| Crystal | Symmetry | Case | Method | Calculated bandgap [eV] | experiment |
|---|---|---|---|---|---|
| triclinic zirconium gold chloride (ZrAuCl6) | P-1, #2 | biaxially strained by -2% in the (010) plane | rVV10 | 0.00 | - |
| cubic manganese cobalt germanide (MnCo2Ge) | Fm-3m, #225 | - | HISS | 0.00 | band gap = 0 eV (L21 Heusler, metallic, no gap) |